First-principles data

| Crystal | Symmetry | System | Method | Remark | Result | experimental value |
|---|---|---|---|---|---|---|
| GeSiC2 | P-6m2 | -0.5% uniaxial strain along [11-20] | M11 | - | calculated Eg (direct) 6.735 eV | - |
| In2GaN3 | P-3m1, no. 164 | under uniaxial strain of -0.75% in the [0001] direction | HSE06 hybrid DFT | - | calculated Eg (direct) 1.755 eV | - |
| chalcopyrite BeGeAs2 | - | - | HSE06 hybrid DFT | - | calculated Eg (direct) 1.713 eV | - |
| CsHSe3 | P21 | - | PBE0 | - | calculated Eg (direct) 3.004 eV | - |
| Hf2TiGeC4 | P3m1, no. 156 | - | HSE06 hybrid DFT | - | calculated Eg (direct) 1.911 eV | - |
| Cu2ZrTe3 | C2/m, no. 12 | at 2 gigapascals | HSE06 hybrid DFT | doubtful | calculated Eg (direct) 0.638 eV | - |
| Ga2SeS | P3m1 | - | DD-PBE0 | - | calculated Eg (direct) 2.385 eV | - |
| Cd2Zn3S2Se3 | Imm2, no. 44 | - | v2-sregTM | - | calculated Eg (direct) 1.276 eV | - |
| BaAl2S2Se2 | Cccm, no. 66 | - | HSE06 hybrid DFT | - | calculated Eg (direct) 4.353 eV | - |
| Al2PSb | P3m1, no. 156 | at 4 gigapascals | PBE0 | - | calculated Eg (direct) 1.684 eV | - |
| KInS3 | Cmc21, no. 36 | - | HSE06 hybrid DFT | - | calculated Eg (direct) 1.302 eV | - |
| InAlPAs | P3m1, no. 156 | - | N12 | - | calculated Eg (direct) 1.471 eV | - |
| Li3Sb | Fm-3m, no. 225 | ε_biax = +1% in the (001) plane | PBE0 | - | calculated Eg (direct) 3.560 eV | Li3Sb (Fm-3m): smallest direct gap 3.1 eV (film, optical) |
| Ca2NH | P-3m1, no. 164 | - | B3PW91 | - | calculated Eg (direct) 3.252 eV | - |
| Cs4BeAs2 | R-3m, no. 166 | - | LAK | - | calculated Eg (direct) 1.393 eV | - |
| Cs4Zn2SnSi | Amm2, no. 38 | - | LC-ωPBE+SOC | - | calculated Eg (direct) 4.632 eV | - |
| wurtzite ZnSe | P63mc, no. 186 | at 2 gigapascals | PBE0 | - | calculated Eg (direct) 3.124 eV | ZnSe (wurtzite, P63mc) at ambient pressure: band gap 2.8 eV (0 K, direct) |
| Mg2SeTe | R-3m, no. 166 | - | HSE06 hybrid DFT | - | calculated Eg (direct) 2.078 eV | - |
| CsGeH3 | R3m, no. 160 | - | vdW-DF-cx | - | calculated Eg (direct) 1.657 eV | - |
| PbHfO3 | R3m | at 10 GPa | HSE06 hybrid DFT | - | calculated Eg (direct) 4.011 eV | PbHfO3 (perovskite, Pbam) at ambient pressure: band gap 3.4 eV (optical measurement) |
| CuAlC4N4 | P-43m, no. 215 | - | HSE06 hybrid DFT | - | calculated Eg (direct) 4.571 eV | - |
| Sc6GaN7 | R-3, no. 148 | - | HSE06 hybrid DFT | - | calculated Eg (direct) 2.540 eV | - |
| Hf3N4 | R-3m, no. 166 | - | r2SCAN meta-GGA | - | calculated Eg (direct) 1.917 eV | Hf3N4 (I-43d): band gap 1.8 eV (at an unstated temperature, by x-ray absorption and emission) |
| Ga2S3 | Imm2, no. 44 | - | HSE06 hybrid DFT | - | calculated Eg (direct) 2.768 eV | Ga2S3 (monoclinic, Cc): band gap 3.05 eV (single crystal, 300 K, thermoreflectance) |
| AgAlSiTe4 | I-4, no. 82 | - | DFT (PBEsol) | - | calculated Eg (direct) 1.518 eV | - |
| ScInAl2N4 | C2/m, no. 12 | ε_biax = +1% in the (001) plane | BLYP | - | calculated Eg (direct) 2.093 eV | - |
| RbGeSbBr6 | P312, no. 149 | - | HSE06 hybrid DFT | - | calculated Eg (direct) 3.463 eV | - |
| Rb2HfCl4Br2 | I4/m | - | HSE06 hybrid DFT | - | calculated Eg (direct) 5.118 eV | - |
| In2GaPAs2 | Imm2, no. 44 | - | HSE06 hybrid DFT | - | calculated Eg (direct) 0.791 eV; hole conductivity effective mass (directional harmonic mean) 0.120 mₑ | - |
| LiTlZrF6 | P312 | +3% biaxial strain in the (0001) plane, other dimensions held | DFT (PBEsol) | - | calculated Eg (direct) 5.744 eV | - |
| CsMgZn3P3 | Pmm2, no. 25 | - | DFT (PBEsol) | - | calculated Eg (direct) 0.442 eV | - |
| GaVO4 | P2/c, no. 13 | - | SCAN | - | calculated Eg (direct) 1.876 eV | - |